Computed values

DFT-PBE gives NaCl-type SnS an average volume per atom of 25.4 A^3/atom. In the lab, it shows a volume of 24.39 Å³/atom (diffraction). DFT-PBE predicts that cubic Ba4HfZr3O12 (space group #229) has an average volume per atom of 15.2 A^3/atom. PET-MAD-S 1.6 (machine-learned potential) predicts that tetragonal ordered Hf0.75Ti0.25O2 (space group #123) has an average volume per atom of 10.4 A^3/atom. DFT-PBE gives zinc-blende InP (space group F-43m) an average volume per atom of 26.4 A^3/atom. In the lab, InP (F-43m) shows a volume of 25.27 Å³/atom (diffraction).